DFT (PBEsol) predicts that NaLi2Rh3S6 (sodium lithium rhodium sulfide) (R-3, #148) has a direction-averaged hole mass mh (harmonic mean) of 1.251 m0. RPA@r²SCAN predicts that Sr2CdH6 (P-3m1) (remark: doubtful: it includes the strain energy of another functional's geometry) has a formation energy of -0.33 eV per atom. DFT (PBEsol) predicts that Cd3P2O8 (P-1, #2) has a K0 of 69 GPa. rVV10 gives Ti2Ir2Co2ZnGa (P-4m2, #115) a formation energy of -0.57 eV per atom. RPA@r²SCAN gives fluorite-type SiO2 (Fm-3m) a formation energy of -1.76 eV per atom. Experiment gives SiO2 (P3221) a formation enthalpy of -910.6 kJ/mol (298.15 K, CODATA key value). vdW-DF gives ordered Ge0.5Si0.5C (R3m, #160) a density of states within about 0.2 eV of the Fermi energy of 0.166 states/eV per atom. r²SCAN+D3(BJ) gives C16H22Br6F2N2Sn (P-1, #2) a formation energy of -0.38 eV per atom. r²SCAN+D3(BJ) gives Pd3TaTeSe7 (Pm, #6) (-1.2% uniaxial strain along [001]) (remark: doubtful) a longest Pd–neighbour distance in the first coordination sphere of 3.190 angstrom.